compound & symmetry & system & method & remark & result & experiment \\
\hline
AuCu3-type LuPt3 & - & - & DFT-PBE & doubtful & mean magnitude of the group velocity on the Fermi surface 3.977 10⁵ m/s & - \\
YScAlN3 & P3m1 & -2% biaxial strain in the (0001) plane & HSEsol & - & calculated bandgap 1.18 eV & - \\
InAl2P2As & P3m1 & - & DFT-PBEsol & - & incompressibility 74 GPa & - \\
T2-MgAl2C2 & P-3m1 & -0.8% biaxial strain in the (11-20) plane & DFT-PBEsol & - & lattice constant a 3.357 Å; c 5.726 Å; mass per unit volume 3.022 g cm⁻³; average nearest-neighbor distance ⟨d_NN⟩ 2.090 Å; d_min(C–first shell) 1.996 Å; longest center-to-vertex distance in the C coordination polyhedron 2.187 Å & unstrained MgAl2C2 (P-3m1): a = 3.377, c = 5.817 Å (298 K, diffraction) \\